DFT results

compound; symmetry; case; measured; method; remark; result
B20 nickel monosilicide; -; -; NiSi (Pnma): Debye temperature = 497 K (single crystal, calorimetric, T^3 term of the low-temperature specific heat); BLYP; -; "Poisson's ratio from the Hill-averaged bulk and shear moduli 0.421; longitudinal sound velocity vl (polycrystalline) 5.576 km s⁻¹; transverse sound velocity vt of the polycrystalline aggregate 2.056 km s⁻¹; Debye temperature derived from elastic moduli 302.1 K"
AuBiO2; P4mm; -; -; DFT (LDA); doubtful; near-Fermi-level density of states (DOS, window half-width ≈ 0.2 eV) 0.130 states/eV per atom
In3Ga5P8; Pm, no. 6; -; -; DFT (r2SCAN); -; computed band gap Eg 1.55 eV
Ni2PAsS2; P21, no. 4; biaxial ε∥ = -1%, (001) plane; -; PET-OMat-S (machine-learned potential); -; "strain energy 2.082 meV atom⁻¹; average in-plane stress (tensile positive) -2.242 GPa"
Cs2AgBiF6; Fm-3m, no. 225; -; -; DFT-PBEsol; -; computed minimum direct energy gap 3.137 eV
HgCuAs; P4/nmm, no. 129; P = 6 GPa; -; DFT-PBE; -; atomic volume 17.7 A^3/atom
TiMo2CrB4; Amm2; -; -; PET-OMat-S (machine-learned potential); -; atomic volume 9.9 A^3/atom
Si3Ge3N8; R3, no. 146; -; -; DFT-PBEsol; -; atomic volume 10.4 A^3/atom
o-hafnium oxide; Pca21, no. 29; -; HfO2 (phase not stated): band gap = 5.6 eV; HSE03; -; computed band gap Eg 5.79 eV
ZrNbN2; P4/mmm; +3.6% biaxial strain in the (001) plane; -; MACE-MPA-0 (machine-learned potential); -; lowest Γ-point phonon frequency excluding acoustic modes (imaginary reported as negative) -37.19 cm-1
La2NiO4; Fmmm, no. 69; biaxial ε∥ = +2.4%, (110) plane; -; DFT-PBEsol; -; "maximum first-shell Ni–neighbour separation r_max 1.912 Å; strain along the (110) plane normal -2.528 %"
ScInSiGeO7; P1; -2.4% biaxial strain in the (001) plane; -; r²SCANh; -; computed minimum direct energy gap 4.998 eV
SrZn2Ge2; I4/mmm, no. 139; -; a = 4.391, c = 10.632 Å (powder XRD); DFT (r2SCAN); -; "cell length a 4.386 Å; cell parameter along the c axis 10.55 Å; density ρ 5.953 g/cm^3; avg. NN distance rNN 2.720 Å; min. Zn–1NN distance 2.584 Å; maximum first-shell Zn–neighbour separation r_max 2.584 Å"
zinc-blende CdTe; F-43m; -2.4% uniaxial strain along [110]; unstrained CdTe (F-43m): electron mass = 0.11 m_e (298 K); DFT (r2SCAN); -; electron effective mass 0.09 m₀
V2CrCo6Ni3; R-3m; -; -; DFT-PBE; -; formation energy per atom -0.14 eV per atom
BaMgVO4; I4mm; -; -; DFT-PBEsol; -; "near-Fermi-level density of states (DOS, window half-width ≈ 0.2 eV) 0.461 states/eV per atom; spin polarisation in the vicinity of the Fermi level 86.40 %; largest single-site spin moment (m_max) 0.770 Bohr magnetons"
SnSi5Ge6; Pm, no. 6; -; -; PET-OMat-S (machine-learned potential); -; atomic volume 23.1 A^3/atom
fcc copper; -; biaxial ε∥ = -1%, (001) plane; -; PET-OMAD-S (machine-learned potential); -; "strain energy 0.971 meV atom⁻¹; average in-plane stress (tensile positive) -1.433 GPa"
Cu4In; P-6m2; -; -; PBE+D4; -; near-Fermi-level density of states (DOS, window half-width ≈ 0.2 eV) 0.280 states/eV per atom
SnSi4C5; I-4m2, no. 119; biaxial ε∥ = -0.75%, (001) plane; -; DFT-PBE; -; lowest Γ-point phonon frequency excluding acoustic modes (imaginary reported as negative) 138.2 cm-1
LaScBiAlO6; R3, no. 146; shear strain of +1.8% between the [11-20] and [1-100] directions; -; DFT-PBE; -; "strain energy 0.982 meV atom⁻¹; shearing stress 1.306 GPa"
IrCu; P63/mmc, no. 194; -; -; DFT-PBE; -; "near-Fermi-level density of states (DOS, window half-width ≈ 0.2 eV) 1.217 states/eV per atom; ⟨vF⟩ 3.036 10⁵ m/s"
LuAl3O6; R3, no. 146; +1.6% axial strain in the [1-100] direction; -; DFT-PBE; -; computed band gap Eg 4.78 eV
Pb2SnTiO6; Amm2, no. 38; -; -; DFT-PBE; without LO-TO splitting; highest phonon wavenumber at q = 0 (without LO–TO splitting) 752 cm-1
Sn4SSe7; P3m1; -; -; rSCAN; doubtful: it includes the strain energy of another functional's geometry; formation energy per atom -0.42 eV per atom
Y3In4N7; C2/m, no. 12; -; -; PET-OMat-S (machine-learned potential); -; "Hill-averaged shear modulus GH 79.87 GPa; modulus of elasticity (Hill average) 203.8 GPa; Poisson's ratio from the Hill-averaged bulk and shear moduli 0.276; longitudinal sound velocity vl (polycrystalline) 6.025 km s⁻¹; transverse sound velocity vt of the polycrystalline aggregate 3.354 km s⁻¹; Debye temperature derived from elastic moduli 464.0 K"
gold(I) fluoride (AuF); I4/mmm, no. 139; -; -; vdW-DF; -; "near-Fermi-level density of states (DOS, window half-width ≈ 0.2 eV) 0.961 states/eV per atom; ⟨vF⟩ 1.962 10⁵ m/s"
K3V8O17; Cm, no. 8; -; -; PBE+U; -; largest single-site spin moment (m_max) 1.810 Bohr magnetons
SrZn2Sb2; P-3m1; -1.5% uniaxial strain along [11-20]; unstrained SrZn2Sb2 (P-3m1): volume = 27.06 Å³/atom (diffraction); RPBE; -; atomic volume 29.1 A^3/atom
pyrite-type CdS2; Pa-3, no. 205; +2% axial strain in the [111] direction; -; DFT (LDA); -; computed band gap Eg 0.91 eV
ZrNb3C4; R-3m, no. 166; biaxial ε∥ = -1.5%, (0001) plane; -; DFT-PBE; -; strain along the (0001) plane normal 1.001 %
BeZn2S2Se; P3m1, no. 156; -; -; DFT-PBE; -; hole eff. mass (directional harmonic avg.) 0.366 m₀